{"compound": "PbLu2Br2", "space_group": "R-3m, No. 166", "method": "rVV10", "enthalpy of formation [eV atom⁻¹]": -1.2}
{"compound": "GaIn2BSbP3", "space_group": "Pmm2, No. 25", "method": "r2SCAN meta-GGA", "computed bandgap energy [eV]": 0.5}
{"compound": "10H-zinc(II) sulfide", "space_group": "P6_3mc, No. 186", "system": "-0.8% biaxial strain in the (0001) plane", "method": "SevenNet-l3i5 (machine-learned potential)", "mean atomic volume [Å³/atom]": 20, "measured": "unstrained ZnS (10-layer polytype, P63mc): volume 19.76 Å³/atom (diffraction)"}
{"compound": "Hf2N2S", "space_group": "Immm", "system": "-2.4% uniaxial strain along [010]", "method": "PET-OMat-S (machine-learned potential)", "mean atomic volume [Å³/atom]": 17}
{"compound": "TaLiNaCsS4", "space_group": "I-4, No. 82", "system": "at 4 GPa", "method": "r2SCAN meta-GGA", "frequency of the lowest Γ-point optical mode (negative values denote imaginary frequencies) [cm-1]": 48.71, "mean high-frequency relative permittivity": 4.200, "n_avg (long-wavelength limit, mean over directions)": 2.050, "birefringence n_∥ − n_⊥ relative to the optic axis": 0.038}
{"compound": "LiGeNO", "space_group": "R3m", "method": "SCAN+rVV10", "remark": "doubtful: the cell isn't fully relaxed", "m_e* [m_e]": 0.28}
{"compound": "Rh5Pb", "space_group": "P2/m", "method": "r2SCAN meta-GGA", "mean atomic volume [Å³/atom]": 15}
{"compound": "Li2ScBiTe4", "space_group": "P2/m", "method": "PET-MAD-S 1.6 (machine-learned potential)", "mean atomic volume [Å³/atom]": 28}
{"compound": "Ca2Ba2SiGeO8", "space_group": "Pm, No. 6", "method": "DFT (PBEsol)", "mean atomic volume [Å³/atom]": 15}
{"compound": "ScAg3As2O8", "space_group": "C2/m", "system": "+3% uniaxial strain along [010]", "method": "r2SCAN meta-GGA", "distance from Sc to its farthest first-shell neighbor [Å]": 2.140, "mean ε_trans [%]": -0.742}
{"compound": "pyroxene-type GaBiO3", "system": "+2.4% uniaxial strain along [001], other dimensions held", "method": "DFT (PBEsol)", "mean high-frequency relative permittivity": 5.267, "n_avg (long-wavelength limit, mean over directions)": 2.295}
{"compound": "NiAs-type niobium monosulfide", "method": "PBEsol+DMFT", "computed bandgap energy [eV]": 0.0}